First-principles data

Q: What does HSE06 give for M'-dysprosium tantalate (remark: 4f levels left out)?
A: The calculated energy band gap is 5.69 eV.

Q: What does HSE06 give for Rb$_3$HTe [Pm$\bar{3}$m, cubic]?
A: The calculated energy band gap is 3.56 eV.

Task: estimate the HSE06 result for LaRhC2 [P41].
Answer: calculated energy band gap 0.21 eV

Task: estimate the HSE06 result for Ge3As2P [C2/m].
Answer: calculated energy band gap 0.98 eV

Q: What does HSE06 give for NaGa$_2$Hf$_2$N$_5$ [P6$_3$mc, hexagonal]?
A: The calculated energy band gap is 2.03 eV.

Task: estimate the DD-r²SCANH result for lithium orthovanadate [Pmn2$_1$, orthorhombic].
Answer: calculated energy band gap 7.56 eV
Experimentally, Li3VO4 (Pmn21) has an optical gap of 3.87 eV (single crystal, UV-visible transmission edge).

Q: What does r2SCAN give for HfZrAg$_2$ [P4mm, tetragonal]?
A: The calculated energy band gap is 0.00 eV.

Task: estimate the r2SCAN result for Fe$_3$Rh [P4/nmm, tetragonal].
Answer: calculated energy band gap 0.00 eV

Q: What does HSE06 give for Mg$_2$SnSe$_4$ [Cmmm, orthorhombic]?
A: The calculated energy band gap is 1.12 eV.

Task: estimate the r²SCAN+U result for Si$_3$O$_5$ [P1, triclinic].
Answer: calculated energy band gap 5.60 eV

Task: estimate the r2SCAN result for MgSc2Se4 [Pmma].
Answer: calculated energy band gap 0.96 eV
In experiments on MgSc2Se4 (Fd-3m), the optical gap is 2.3 eV (a weak edge, below a stronger one near 2.8 eV, at 295 K, from a Tauc plot of absorption, on a powder).

Task: estimate the r2SCAN result for Zr$_2$Ti$_2$WC$_5$ [C2/m, monoclinic].
Answer: calculated energy band gap 0.00 eV

Task: estimate the r2SCAN result for ZrZn$_3$ [P6$_3$/mmc, hexagonal].
Answer: calculated energy band gap 0.00 eV

Task: estimate the HSE06 result for Ba$_7$Hf$_4$O$_{13}$(O$_2$)$_2$ [P2$_1$/c, monoclinic].
Answer: calculated energy band gap 4.52 eV

Q: What does HSE06 give for Zn$_{24}$Cr$_7$UN$_{32}$ [Cm, monoclinic]?
A: The calculated energy band gap is 2.09 eV.

Task: estimate the HSE06 result for Cs$_3$(PF$_6$)Te [P4/mbm, tetragonal].
Answer: calculated energy band gap 2.44 eV

Q: What does HSE06 give for RbYO2 [P63/mmc]?
A: The calculated energy band gap is 5.41 eV.

Q: What does HSE06 give for Gd$_2$MgGeO$_6$ [P2$_1$/c, monoclinic]?
A: The calculated energy band gap is 6.60 eV.

Q: What does DD-r²SCANH with spin-orbit coupling give for Sc$_2$MoN$_4$ [Pnma, orthorhombic]?
A: The calculated energy band gap is 3.02 eV.

Q: What does r²SCANh give for Ag$_{16}$Al$_{16}$GeTe$_7$S$_{24}$ [P2, monoclinic]?
A: The calculated energy band gap is 1.16 eV.

Q: What does r²SCAN+rVV10 give for LiTlCu$_2$Cd$_2$In$_2$S$_8$ [Pmm2, orthorhombic]?
A: The calculated energy band gap is 0.23 eV.

Task: estimate the HSE06 result for Ga2TiSe4 [P3m1].
Answer: calculated energy band gap 0.64 eV

Task: estimate the HSE06 result for Cd2SiS4 [I-42m].
Answer: calculated energy band gap 3.29 eV

Q: What does HSE06 give for Ca$_2$Cd$_2$P$_2$Se [R$\bar{3}$m, rhombohedral]?
A: The calculated energy band gap is 2.12 eV.